DFT results

With PET-MAD-S 1.6 (machine-learned potential), we obtain for the PdCuSn (001) surface (#139) (20.3 Å thick film) a surface energy σ of 0.82 J m-2.
With DFT (PBEsol), we obtain for the (010) surface of La3Rh2In3 (C2/m) (11.9 Å film) a D(E) averaged from about 0.2 eV below to about 0.2 eV above E$_{F}$ of 0.760 states/eV per atom.
With DFT (r2SCAN), we obtain for Mn$_{3}$BeSe$_{4}$ (#215) (remark: not the ground state) a volume per atom of 23.5 Å³ per atom.
With DFT (r2SCAN), we obtain for a (010) film of Sc4FeGa (about 12 Å thick (on the ordered crystal's own axes), with Ti for the outermost Sc) a work function Φ of 3.70 eV.
Calculations on Ir substituting for Nb in wolframite-type ScNbO4 (P2/c) (1 in 4) with hybrid DFT (HSE06) yield a calculated widest gap in the density of states around E$_{F}$ of 1.733 eV, a calculated ε(lowest unoccupied) − ε(highest occupied) of 1.429 eV and a total spin moment m$_{s}$ of the cell of 2 μ_B. When undoped ScNbO4 (monoclinic wolframite-type, P2/c) is measured, the band gap is 4.8 eV (powder, UV-vis diffuse reflectance).
Calculations on a neutral aluminum vacancy (VAl) in TiMo$_{5}$Al$_{2}$ (#166) (32-atom cell, chemical potentials of the pure elements) with PET-OMAD-S (machine-learned potential) yield an E$_{f}$ of 2.00 eV.
With hybrid DFT (HSE06), we obtain for Ge substituting for O (site 1 of 3) in Ta2O5 (Pmmn) (5% Ge) a calculated widest gap in the density of states around E$_{F}$ of 1.491 eV and a calculated ε(lowest unoccupied) − ε(highest occupied) of 1.251 eV. As measured, undoped Ta2O5 (Amm2) has a band gap of 4.0 eV (powder, diffuse reflectance).
With DFT (r2SCAN), we obtain for an iron dopant on a nickel site (FeNi) (site 1 of 5) in MoMnNi$_{14}$ (#123) (1-in-28 replacement) a D(E) averaged from about 0.4 eV below to about 0.4 eV above E$_{F}$ of 0.922 states/eV per atom, an electron spin polarization in an energy window around E$_{F}$ of -47.06 %, a total spin moment m$_{s}$ of the cell of 25.15 μ_B and a largest single-site spin moment (m$_{max}$) of 3.783 μ_B.